LDA run on CdI2-type IrTe2, (0001) biaxial strain, ε = +2% finished: calculated band gap = 0.00 eV; vs measured: unstrained IrTe2 (C2/m): band gap 0 eV (a metal, no gap)
revTPSS run on α-GeS (Pnma) finished: calculated band gap = 0.65 eV; vs measured: band gap 1.65 eV (orthorhombic, direct)